| Formula | Space group | Case | Theory | Remark | Result | measured |
|---|---|---|---|---|---|---|
| Al2Cr2Bi2O9 | Pbam | - | PBE+U | - | V/N 13.2 Å³/atom | - |
| ordered Zr0.25Ti0.75Si | Pm | - | DFT (PBEsol) | - | d_min(Ti–first shell) 2.548 Å; maximum first-shell Ti–neighbour separation r_max 2.833 Å | - |
| Co2RuSi6 | P-3m1 | - | DFT (PBE) | - | formation energy per atom -0.40 eV per atom | - |
| B3 ZnO | - | - | DFT (PBE) | without LO-TO splitting | ω_max(Γ) 357 cm^-1 | ZnO (P63mc): highest zone-centre phonon = 551.7 cm⁻¹ (single crystal, 10 K, inelastic neutron scattering) |
| ordered Si0.5Ge0.5 | Imm2 | (001) in-plane biaxial strain of +1% | DFT (PBE) | - | lowest zone-center optical phonon frequency (negative if imaginary) 61.70 cm^-1 | - |
| Hf2Ta2CN3 | P-6m2 | - | DFT (PBEsol) | - | electronic density of states near the Fermi level (within about 0.2 eV) 0.329 states/eV per atom | - |
| Ta2MoReS8 | Cm | +1.2% biaxial strain in the (100) plane | DFT (PBEsol) | doubtful | electronic density of states near the Fermi level (within about 0.4 eV) 0.235 states/eV per atom | - |
| Mo2SSe3 | Imm2 | - | GFN1-xTB (tight binding) | doubtful: it relaxed to a cell whose proportions differ from the given one's by over 8% | V/N 19.6 Å³/atom | - |
| ordered InP0.5As0.25Sb0.25 | R3m | - | MACE-MPA-0 (machine-learned potential) | without LO-TO splitting | ω_max(Γ) 304 cm^-1 | - |
| Ga2BiLaO6 | P4/mmm | - | HSE06@PBE | - | theoretical VBM–CBM gap 3.90 eV | - |
| Nb5TaN6 | Imm2 | - | SevenNet-0 (machine-learned potential) | - | bulk modulus B 322 GPa | - |
| TiCo | R-3m | - | DFT (PBE) | doubtful: it includes the strain energy of another functional's geometry | relative energy vs. the P-6m2 polymorph -55.87 meV atom⁻¹ | - |
| ordered InP0.6As0.4 | Imm2 | - | GFN1-xTB (tight binding) | - | bulk modulus B 61 GPa | - |
| ordered Hf0.25Zr0.75O2 | P-4m2 | - | DFT (PBEsol) | doubtful: it includes the strain energy of another functional's geometry | formation energy per atom -3.52 eV per atom | - |
| InMgNH2 | P-6m2 | - | TPSS | doubtful: it includes the strain energy of another functional's geometry | formation energy per atom 0.51 eV per atom | - |
| Ti2HgN2 | P4mm | - | PET-OMAD-S (machine-learned potential) | - | formation energy per atom -0.97 eV per atom | - |
| ordered In0.25Ga0.75Se0.75S0.25 | P3m1 | (0001) in-plane biaxial strain of -2% | DFT (PBEsol) | - | theoretical minimum direct energy gap 1.052 eV | - |
| BaSrHf2O6 | P4/mmm | - | DFT (PBEsol) | doubtful: it includes the strain energy of another functional's geometry | formation energy per atom -3.43 eV per atom | - |
| GaAlN2 | P3m1 | - | PBE0@PBE | - | theoretical VBM–CBM gap 4.77 eV | - |
| GaAl2NP2 | P3m1 | at p = 4.5 GPa | revPBE+D3(BJ) | - | V/N 16.1 Å³/atom | - |
| Ga2NP | P-6m2 | - | PET-OMAD-S (machine-learned potential) | doubtful: it includes the strain energy of another functional's geometry | formation energy per atom 0.42 eV per atom | - |
| LiInOTe | Pmm2 | -2.25% biaxial strain in the (001) plane | DFT (PBE) | doubtful | d_min(O–first shell) 2.144 Å; maximum first-shell O–neighbour separation r_max 2.152 Å | - |
| Al2GaAs3 | P3m1 | (11-20) in-plane biaxial strain of -2% | HSE06@PBE | - | theoretical VBM–CBM gap 1.74 eV | - |
| infinite-layer CuCaO2 | - | - | DFT (PBE) | - | electronic density of states near the Fermi level (within about 0.2 eV) 0.178 states/eV per atom; mean magnitude of the group velocity on the Fermi surface 6.603 10⁵ m/s | - |